We ran DFT-HSE06 on Mg<sub>2</sub>SiGeP<sub>2</sub>As<sub>2</sub> (C2, no. 5) and found that its calculated band gap is 2.01 eV.
We ran DFT-HSE06 on a (110)-oriented surface of Ca-Y-Pt compound CaYPt<sub>2</sub> (Fm-3m, no. 225) (slab thickness = 9.7 Å) and found that its calculated band gap is 0.00 eV.
We ran sX-LDA on a (100)-oriented surface of FrAuSe (francium gold selenide) (Cmcm, no. 63) (slab thickness = 7.3 Å) and found that its calculated band gap is 2.06 eV.
We ran DFT (LDA) on GeSi<sub>3</sub> (P-4m2, no. 115) and found that its calculated band gap is 0.48 eV.
We ran DFT-HSE06 on the (11-20) surface of NiAs-type BaO (P63/mmc) (15.0 Å film) and found that its calculated band gap is 2.04 eV. As measured, bulk BaO (phase not stated) has a band gap of 3.8 eV (123 to 303 K).
We ran HSE12 on the (100) surface of Hf2NiZnN (P4/nmm) (8.5 Å film) and found that its calculated band gap is 0.00 eV.
When a (10-10)-oriented surface of LaAg<sub>3</sub>Sb<sub>2</sub> (lanthanum silver antimonide) (P-3m1, no. 164) (slab thickness = 4.0 Å) is calculated with mBEEF, the calculated band gap is 0.00 eV.
When the Hf-Zr-W compound HfZrW<sub>4</sub> (F-43m, no. 216) is calculated with HSE12s, the calculated band gap is 0.00 eV.
We ran vdW-DF3-opt1 on a (11-20)-oriented surface of Sr-Mg-Pt compound SrMg<sub>2</sub>Pt (R3m, no. 160) (slab thickness = 13.8 Å) and found that its calculated band gap is 0.00 eV.
When MgTl<sub>2</sub>SiSe<sub>4</sub>(100) surface (I-42m, no. 121) (slab thickness = 4.0 Å) is calculated with LAK, the calculated band gap is 1.34 eV.
When a thin (010)-oriented layer of CaPb<sub>2</sub>Te<sub>3</sub> (calcium lead telluride) (roughly 10 Å in thickness, outermost Ca sites occupied by Zn) is calculated with DFT-HSE06, the calculated band gap is 0.53 eV.
We ran DFT-PBEsol on a (110)-oriented surface of Ta-Sn compound Ta<sub>8</sub>Sn (I4/mmm, no. 139) (slab thickness = 13.9 Å) and found that its calculated band gap is 0.00 eV.
When Rb<sub>2</sub>VCl<sub>3</sub>F(100) surface (Immm, no. 71) (slab thickness = 4.2 Å) is calculated with PBEsol+DMFT (remark: not the ground state), the calculated band gap is 3.27 eV.
We ran DFT-PBEsol on a (100)-oriented surface of Cd<sub>3</sub>Zn<sub>2</sub>Te<sub>5</sub> (cadmium zinc telluride) (I-4m2, no. 119) (slab thickness = 8.9 Å) and found that its calculated band gap is 1.50 eV. Experimentally, Zn0.40Cd0.60Te (alloy, F-43m) has a band gap of 1.84 eV (film, 4.5 K, exciton photoluminescence plus binding energy).
When Na3LuAs2 (No. 12) is calculated with DFT-HSE06, the calculated band gap is 1.37 eV.
When a (110)-oriented surface of Ir-Au compound IrAu<sub>8</sub> (I4/mmm, no. 139) (slab thickness = 18.2 Å) is calculated with DFT-HSE06, the calculated band gap is 0.00 eV.